Calculated properties

Rb2AuCl in Cmcm by DFT (r2SCAN) => lowest optical phonon frequency at Γ (imaginary shown as negative) 23.48 cm⁻¹
orthorhombic CaLaIrCu in Amm2, #38 by MACE-MPA-0 (machine-learned potential) => mean atomic volume 23.8 Å^3/atom
hexagonal WRu3Co2 in P-6m2, #187 by hybrid DFT (HSE06) (remark: doubtful) => lowest optical phonon frequency at Γ (imaginary shown as negative) -77.85 cm⁻¹
cubic WRu2Cu in Fm-3m, #225 by HISS => mean atomic volume 13.5 Å^3/atom
tetragonal Cu2InGaTe4 in I-4, #82 by DFT (PBEsol) => ΔEf -0.22 eV per atom
trigonal Cs2AgRhCl6 in P-3m1, #164 by PET-OMAD-S (machine-learned potential) => mean atomic volume 28.4 Å^3/atom
monoclinic Cu2ZnSiS4 in Pc, #7, under uniaxial strain of -2% in the [100] direction by PET-OMat-S (machine-learned potential) => mean atomic volume 18.2 Å^3/atom; vs measured: unstrained Cu2ZnSiS4 (Pmn21): volume = 18.26 Å³/atom (296 K, diffraction)
tetragonal PbSiO4 in P-421m, #113 by DFT (PBEsol) => mean atomic volume 10.7 Å^3/atom
VMo4 in R-3m by PET-OMat-S (machine-learned potential) => lowest optical phonon frequency at Γ (imaginary shown as negative) 202.6 cm⁻¹
ZrMo2O8 in C2/c by DFT (PBEsol) (remark: without LO-TO splitting) => highest-frequency Γ mode without LO–TO splitting 1004 cm⁻¹
VNbWC3 in I4mm by PET-MAD-S 1.6 (machine-learned potential) => lowest optical phonon frequency at Γ (imaginary shown as negative) 63.09 cm⁻¹
monoclinic InSn2 in C2/m, #12 by hybrid DFT (HSE06) (remark: doubtful: it includes the strain energy of another functional's geometry) => ΔEf 0.12 eV per atom